Calculated properties

SnSi3C2Ge2 [P3m1] was studied in rev-vdW-DF2, where its lattice constant a equals 3.170 Å, its lattice constant c equals 14.88 Å, its density equals 4.771 g/cm³ and its mean distance to the nearest neighbour equals 2.147 Å.
KSb₂ [Fd-3m] was studied in DFT (PBEsol), where its lattice constant a equals 9.104 Å, its density equals 4.976 g/cm³ and its mean distance to the nearest neighbour equals 3.404 Å.
Within DFT (PBEsol), ZrMoN₂ [P-3m1] is found to have a lattice constant a of 2.937 Å, a lattice constant c of 5.810 Å, a density of 8.231 g/cm³, a mean distance to the nearest neighbour of 2.207 Å, a shortest distance from Zr to its first shell of neighbours of 2.288 Å and a longest distance from Zr to its first shell of neighbours of 2.288 Å.
NbWMo₂ [Pm] (-2% biaxial strain in the (001) plane) was studied in DFT (PBEsol), where its lattice constant a equals 5.367 Å, its lattice constant b equals 4.391 Å, its lattice constant c equals 5.602 Å, its density equals 12.48 g/cm³, its mean distance to the nearest neighbour equals 2.675 Å and its shortest distance from Mo to its first shell of neighbours equals 2.672 Å.
Within DFT (PBE), Ti5V2C2N5 [R3m] (-1.5% biaxial strain in the (0001) plane) is found to have a lattice constant a of 2.952 Å, a lattice constant c of 51.73 Å, a density of 5.555 g/cm³, a mean distance to the nearest neighbour of 2.091 Å, a shortest distance from N to its first shell of neighbours of 2.078 Å and a longest distance from N to its first shell of neighbours of 2.142 Å.
Within PBE+U, CaLuVO4 [Aem2] is found to have a lattice constant a of 5.611 Å, a lattice constant b of 5.379 Å and a lattice constant c of 11.54 Å.
InGa₄P₃As₂ [R3m] (+1% uniaxial strain along [0001]) was studied in DFT (PBE), where its lattice constant a equals 4.011 Å, its lattice constant c equals 50.01 Å, its density equals 4.551 g/cm³, its mean distance to the nearest neighbour equals 2.446 Å, its shortest distance from P to its first shell of neighbours equals 2.401 Å and its longest distance from P to its first shell of neighbours equals 2.585 Å.
Within DFT (PBEsol), Ag₂Ga₂SeS₃ [P1] (-1.2% biaxial strain in the (001) plane) is found to have a lattice constant a of 6.658 Å, a lattice constant b of 6.718 Å, a lattice constant c of 8.020 Å, a density of 5.133 g/cm³, a mean distance to the nearest neighbour of 2.327 Å and a shortest distance from Ga to its first shell of neighbours of 2.172 Å.
AlInO₃ [R3c] (at 10 GPa) was studied in DFT (PBE), where its lattice constant a equals 5.131 Å, its lattice constant c equals 13.13 Å, its density equals 6.319 g/cm³, its mean distance to the nearest neighbour equals 1.922 Å, its shortest distance from O to its first shell of neighbours equals 1.878 Å and its longest distance from O to its first shell of neighbours equals 2.306 Å.
Within r2SCAN meta-GGA, ScIn₂YN₄ [P3m1] (+1.5% biaxial strain in the (11-20) plane) is found to have a lattice constant a of 3.680 Å, a lattice constant c of 11.12 Å, a density of 5.423 g/cm³, a mean distance to the nearest neighbour of 2.160 Å, a shortest distance from In to its first shell of neighbours of 2.190 Å and a longest distance from In to its first shell of neighbours of 2.212 Å.
1T-SnSe2 [P-3m1] (-1% biaxial strain in the (0001) plane) was studied in PBE+D3(BJ), where its lattice constant a equals 3.796 Å, its lattice constant c equals 6.064 Å, its density equals 6.070 g/cm³, its mean distance to the nearest neighbour equals 2.716 Å, its shortest distance from Se to its first shell of neighbours equals 2.716 Å and its longest distance from Se to its first shell of neighbours equals 2.716 Å. In the lab, unstrained SnSe2 (hexagonal layered, P-3m1) shows a = 3.81, c = 6.133 Å (powder X-ray diffraction). In the lab, unstrained SnSe2 (trigonal, P-3m1) shows a density of 6.01 g/cm³.
MgGd₄Pt [F-43m] was studied in PBE+U, where its lattice constant a equals 14.05 Å.
Within DFT (PBEsol), alpha-cristobalite GeO₂ is found to have a lattice constant a of 4.981 Å, a lattice constant c of 7.185 Å and a density of 3.899 g/cm³. As measured, it has a = 4.99, c = 7.06 Å (α-cristobalite type). As measured, GeO2 (amorphous) has a density of 3.638 g/cm³.
Ga₂Al₂N₃As [Pm] was studied in DFT (PBEsol), where its lattice constant a equals 5.478 Å, its lattice constant b equals 3.340 Å, its lattice constant c equals 5.844 Å, its density equals 4.821 g/cm³, its mean distance to the nearest neighbour equals 1.980 Å and its β of the conventional cell equals 90.03 °.
Within DFT (PBE), Al7As4Sb3 [R3m] (-0.5% biaxial strain in the (0001) plane) is found to have a lattice constant a of 4.183 Å, a lattice constant c of 72.34 Å, a density of 3.881 g/cm³, a mean distance to the nearest neighbour of 2.532 Å, a shortest distance from Al to its first shell of neighbours of 2.485 Å and a longest distance from Al to its first shell of neighbours of 2.682 Å.
ordered Si₀.₅Sn₀.₅ [P3m1] was studied in DFT (PBE), where its lattice constant a equals 4.258 Å, its lattice constant c equals 10.66 Å, its density equals 4.370 g/cm³, its mean distance to the nearest neighbour equals 2.588 Å, its shortest distance from Si to its first shell of neighbours equals 2.539 Å and its longest distance from Si to its first shell of neighbours equals 2.641 Å.
Sc₂Pd₃Al₃ [P-4m2] (+0.75% biaxial strain in the (001) plane) was studied in DFT (PBEsol), where its lattice constant a equals 3.944 Å, its lattice constant c equals 8.346 Å, its density equals 6.270 g/cm³, its mean distance to the nearest neighbour equals 2.789 Å, its shortest distance from Sc to its first shell of neighbours equals 2.789 Å and its longest distance from Sc to its first shell of neighbours equals 2.908 Å.
ordered Sn₀.₂Si₀.₃Ge₀.₅ [C2] (-3% uniaxial strain along [100]) was studied in DFT (PBEsol), where its lattice constant a equals 12.44 Å, its lattice constant b equals 5.821 Å, its lattice constant c equals 8.901 Å, its density equals 4.854 g/cm³, its mean distance to the nearest neighbour equals 2.432 Å and its shortest distance from Sn to its first shell of neighbours equals 2.602 Å.
Within DFT (PBE), Ag3Cu3Sn2 [R3m] is found to have a lattice constant a of 4.594 Å, a lattice constant c of 22.52 Å, a density of 9.099 g/cm³ and a mean distance to the nearest neighbour of 2.758 Å.
Within DFT (PBE), CuAu-ordered Ga₀.₅Al₀.₅N [P-4m2] is found to have a lattice constant a of 3.170 Å, a lattice constant c of 4.466 Å, a density of 4.615 g/cm³ and a mean distance to the nearest neighbour of 1.924 Å.
Y₅Sb₃ [P6₃/mcm] (-1% uniaxial strain along [1-100]) was studied in DFT (PBEsol), where its lattice constant a equals 8.820 Å, its lattice constant c equals 6.245 Å, its density equals 6.349 g/cm³, its mean distance to the nearest neighbour equals 3.042 Å, its shortest distance from Y to its first shell of neighbours equals 3.006 Å and its longest distance from Y to its first shell of neighbours equals 3.817 Å. Measurements on unstrained Y5Sb3 (P63/mcm) find a = 8.889, c = 6.326 Å (powder X-ray diffraction).
Within PBE+D3(BJ), MoVS₃Se [P3m1] is found to have a lattice constant a of 3.177 Å, a lattice constant c of 12.05 Å, a density of 5.077 g/cm³, a mean distance to the nearest neighbour of 2.392 Å, a shortest distance from Se to its first shell of neighbours of 2.481 Å and a longest distance from Se to its first shell of neighbours of 2.481 Å.
InGa₅Al₂N₈ [I-4m2] (+1% biaxial strain in the (001) plane) was studied in DFT (PBEsol), where its lattice constant a equals 6.470 Å, its lattice constant c equals 8.958 Å, its density equals 5.575 g/cm³, its mean distance to the nearest neighbour equals 1.931 Å, its shortest distance from N to its first shell of neighbours equals 1.886 Å and its longest distance from N to its first shell of neighbours equals 2.094 Å.
Within DFT (PBEsol), Ti₄InAlC₂ [P-6m2] (-3% biaxial strain in the (0001) plane) is found to have a lattice constant a of 2.982 Å, a lattice constant c of 14.03 Å, a density of 5.490 g/cm³, a mean distance to the nearest neighbour of 2.280 Å, a shortest distance from C to its first shell of neighbours of 2.061 Å and a longest distance from C to its first shell of neighbours of 2.076 Å.
ordered RuGe₀.₅Si₀.₅ [P2₁] (+0.75% uniaxial strain along [010]) was studied in DFT (PBE), where its lattice constant a equals 4.795 Å, its lattice constant b equals 4.853 Å, its lattice constant c equals 4.811 Å, its density equals 8.987 g/cm³, its mean distance to the nearest neighbour equals 2.426 Å and its shortest distance from Ru to its first shell of neighbours equals 2.411 Å.
MoReS₃Te [P3m1] was studied in PBE+D3(BJ), where its lattice constant a equals 3.173 Å, its lattice constant c equals 12.66 Å, its density equals 7.607 g/cm³ and its mean distance to the nearest neighbour equals 2.453 Å.
Li2H2PCl [Pm] was studied in DFT (PBE), where its lattice constant a equals 3.769 Å, its lattice constant b equals 3.464 Å, its lattice constant c equals 6.842 Å, its density equals 1.530 g/cm³, its mean distance to the nearest neighbour equals 1.915 Å and its β of the conventional cell equals 90.49 °.
Within PBE+U, Gd₂Ir₅B₄ [Pbam] is found to have a lattice constant a of 9.230 Å, a lattice constant b of 9.810 Å and a lattice constant c of 3.279 Å.
In4N3Cl3 [Cm] (+0.5% biaxial strain in the (001) plane) was studied in DFT (PBEsol), where its lattice constant a equals 14.46 Å, its lattice constant b equals 3.801 Å, its lattice constant c equals 7.768 Å, its density equals 4.882 g/cm³, its mean distance to the nearest neighbour equals 2.218 Å and its shortest distance from Cl to its first shell of neighbours equals 2.428 Å.
Within PBE+D3(BJ), 1T-HfSe₂ [P-3m1] (+0.8% uniaxial strain along [11-20]) is found to have a lattice constant a of 3.716 Å, a lattice constant c of 6.073 Å, a density of 7.655 g/cm³, a mean distance to the nearest neighbour of 2.664 Å, a shortest distance from Hf to its first shell of neighbours of 2.664 Å and a longest distance from Hf to its first shell of neighbours of 2.671 Å. As measured, unstrained HfSe2 (P-3m1) has a density of 7.46 g/cm³. As measured, unstrained HfSe2 (octahedral coordination, P-3m1) has a = 3.748, c = 6.159 Å.
Sr₂ScTaO₆ [C2/c] was studied in DFT (PBEsol), where its lattice constant a equals 7.978 Å, its lattice constant b equals 8.095 Å, its lattice constant c equals 8.003 Å, its density equals 6.389 g/cm³, its mean distance to the nearest neighbour equals 2.114 Å and its β of the conventional cell equals 90.03 °.
Ru₂IrNi [Pmm2] was studied in DFT (PBEsol), where its lattice constant a equals 2.684 Å, its lattice constant b equals 4.195 Å, its lattice constant c equals 4.580 Å, its density equals 14.59 g/cm³, its mean distance to the nearest neighbour equals 2.576 Å and its shortest distance from Ir to its first shell of neighbours equals 2.563 Å.